When neutral V_{N} (next to 4 Ga and 2 Sc) in Sc3GaN4 (P4/mmm) (supercell of 32 atoms) is calculated with r2SCAN, the calculated largest energy gap near the Fermi level is 0.363 eV and the calculated energy gap between occupied and unoccupied states is 0.000 eV.

We ran PBEsol on Bi_{Ge} in ZrGeO4 (zirconium orthogermanate) (P4/nbm) (substituted fraction x = 1/4) and found that its calculated largest energy gap near the Fermi level is 2.151 eV and its calculated energy gap between occupied and unoccupied states is 0.000 eV.

We ran PBEsol on Al_{Zn} in cubic perovskite rubidium trifluorozincate (Pm-3m) (substituted fraction x = 1/8) and found that its calculated largest energy gap near the Fermi level is 3.419 eV and its calculated energy gap between occupied and unoccupied states is 0.000 eV.

When Au_{Zn} in ZnSe (zinc monoselenide) (substituted fraction x = 1/16) is calculated with PBE+D3(BJ), the calculated largest energy gap near the Fermi level is 0.800 eV and the calculated energy gap between occupied and unoccupied states is 0.000 eV. Measurements on undoped ZnSe (F-43m) find a band gap of 2.58 eV (298 K, direct).

We ran HSE06 on Sb_{Te} in a sheet of MoTe2 (molybdenum(IV) telluride) (with 12.5% antimony) (remark: doubtful) and found that its calculated largest energy gap near the Fermi level is 0.925 eV, its cell spin magnetic moment is 1 Bohr magnetons and its maximum atom-resolved spin moment is 0.203 Bohr magnetons.

When N substituting for O (site 2 of 4) in CdZn2O3 (R3) (4.17% N) is calculated with HSE03, the calculated largest energy gap near the Fermi level is 0.739 eV.

We ran RPBE on HfSnS4 (Imma) and found that its calculated largest energy gap near the Fermi level is 0.506 eV and its calculated energy gap between occupied and unoccupied states is 0.506 eV.

We ran B3LYP on MnHfO3 (R3c) and found that its calculated largest energy gap near the Fermi level is 4.594 eV, its calculated energy gap between occupied and unoccupied states is 4.594 eV and its maximum atom-resolved spin moment is 4.026 Bohr magnetons.

We ran HSE06@PBE on AlB3N2P2 (Cm) and found that its calculated largest energy gap near the Fermi level is 2.511 eV and its calculated energy gap between occupied and unoccupied states is 2.511 eV.

When W2SSe3 (P3m1) is calculated with HSE06@PBE, the calculated largest energy gap near the Fermi level is 1.279 eV and the calculated energy gap between occupied and unoccupied states is 1.279 eV.

We ran AM05+U on H substituting for O (site 3 of 3) in Na14Mn2O9 (P-3) (1 in 9) (remark: doubtful: the moment doesn't fit the electron count, so bands are partly filled on this k-mesh) and found that its calculated largest energy gap near the Fermi level is 1.000 eV and its calculated energy gap between occupied and unoccupied states is 0.000 eV.

When AlTaO4 (aluminum orthotantalate) (Cmmm) is calculated with HSE06@PBE, the calculated largest energy gap near the Fermi level is 3.767 eV and the calculated energy gap between occupied and unoccupied states is 3.767 eV.

We ran PBEsol on Si_{Ga} in zinc-blende gallium mononitride (substituted fraction x = 1/16) and found that its calculated largest energy gap near the Fermi level is 1.808 eV and its calculated energy gap between occupied and unoccupied states is 0.000 eV. In experiments on undoped GaN (cubic, F-43m), the band gap is 3.23 eV (300 K).

When Na4Br3Cl (P4/mmm) (+1% biaxial strain in the (001) plane) is calculated with HSE06@PBE, the calculated largest energy gap near the Fermi level is 5.505 eV and the calculated energy gap between occupied and unoccupied states is 5.505 eV.

We ran LDA on Sc3InN4 (Fmmm) and found that its calculated largest energy gap near the Fermi level is 0.587 eV and its calculated energy gap between occupied and unoccupied states is 0.587 eV.

We ran HSE06 on C_{Ge} (site 4 of 4) in Ge2Si5 (Imm2) (substituted fraction x = 1/8) and found that its calculated largest energy gap near the Fermi level is 0.617 eV and its calculated energy gap between occupied and unoccupied states is 0.617 eV.

When Te_{I} in a sheet of MgBrI (substituted fraction x = 1/12) is calculated with HSE06, the calculated largest energy gap near the Fermi level is 3.188 eV, the calculated energy gap between occupied and unoccupied states is 0.712 eV, the cell spin magnetic moment is 1 Bohr magnetons and the maximum atom-resolved spin moment is 0.393 Bohr magnetons.

We ran HSE06 on Mn_{Al} (site 1 of 2) in InGa3Al2N6 (Cm) (with 25% manganese) (remark: doubtful) and found that its calculated largest energy gap near the Fermi level is 1.359 eV.

When Mo substituting for Nb (site 2 of 2) in LaYNb2O8 (C2) (1 in 4) is calculated with r²SCAN+D3(BJ), the calculated largest energy gap near the Fermi level is 2.538 eV and the calculated energy gap between occupied and unoccupied states is 0.617 eV.

When neutral V_{Zn} (site 1 of 3) in MgZnO2 (P3m1) (supercell of 36 atoms) is calculated with PBEsol, the calculated largest energy gap near the Fermi level is 1.366 eV and the calculated energy gap between occupied and unoccupied states is 0.000 eV. In experiments on Mg0.5Zn0.5O (alloy), the band gap is 4.5 eV (film, metastable solid solution).

When Sb substituting for Mg in MgCd2ZnO4 (P3m1) (1 in 4) is calculated with PBEsol, the calculated largest energy gap near the Fermi level is 0.342 eV and the calculated energy gap between occupied and unoccupied states is 0.000 eV.

We ran HSEsol on LaN3O6 (R3m) and found that its calculated largest energy gap near the Fermi level is 4.077 eV and its calculated energy gap between occupied and unoccupied states is 4.077 eV.

We ran r2SCAN on Si_{Sb} in In3AlSb2As2 (C2) (with 25% silicon) and found that its calculated largest energy gap near the Fermi level is 0.650 eV and its calculated energy gap between occupied and unoccupied states is 0.000 eV.

We ran mBJ on monoclinic HfO2 (P21/c) and found that its calculated largest energy gap near the Fermi level is 5.646 eV and its calculated energy gap between occupied and unoccupied states is 5.646 eV. Measurements on it find a band gap of 6.0 eV (monoclinic, approximate).

We ran PBE on MgZn5S6 (P3m1) and found that its calculated largest energy gap near the Fermi level is 2.122 eV and its calculated energy gap between occupied and unoccupied states is 2.122 eV.

We ran HSE06@PBE on BaPbZr2O6 (Pmm2) and found that its calculated largest energy gap near the Fermi level is 4.911 eV and its calculated energy gap between occupied and unoccupied states is 4.911 eV.

We ran HSE06@PBE on a neutral O vacancy (next to 3 Ga and 1 Mg) in MgZnGa4O8 (F-43m) (28-atom cell) and found that its calculated largest energy gap near the Fermi level is 1.997 eV and its calculated energy gap between occupied and unoccupied states is 1.997 eV. Measurements on undoped Zn0.5Mg0.5Ga2O4 (alloy, spinel, Fd-3m) find an optical gap of 4.75 eV (single crystal, 298 K, direct, from α² extrapolation, optical absorption).

We ran TPSS on a neutral Cu vacancy in Cu2InAlO4 (P-3m1) (32-atom cell) and found that its calculated largest energy gap near the Fermi level is 1.050 eV and its calculated energy gap between occupied and unoccupied states is 0.000 eV.

When CdZnSSe (P3m1) (under -1% of biaxial strain in the (0001) plane (on the ordered crystal's own axes)) is calculated with HSEsol, the calculated largest energy gap near the Fermi level is 2.082 eV and the calculated energy gap between occupied and unoccupied states is 2.082 eV. Measurements on Cd0.5Zn0.5S0.5Se0.5 (wurtzite, P63mc) find a band gap of 2.45 eV (film, 300 K, optical transmission).

When N_{O} in quartz-type germanium(IV) oxide (substituted fraction x = 1/18) is calculated with PBE+D3, the calculated largest energy gap near the Fermi level is 1.571 eV and the calculated energy gap between occupied and unoccupied states is 1.272 eV. As measured, undoped GeO2 (hexagonal, quartz type, P3121) has a band gap of 6.6 eV.

We ran HSE06@PBE on K2Te (dipotassium telluride) (Fm-3m) and found that its calculated largest energy gap near the Fermi level is 2.895 eV and its calculated energy gap between occupied and unoccupied states is 2.895 eV.

We ran PBE+D3(BJ) on HgZnS2 (Cm) and found that its calculated largest energy gap near the Fermi level is 0.458 eV and its calculated energy gap between occupied and unoccupied states is 0.458 eV.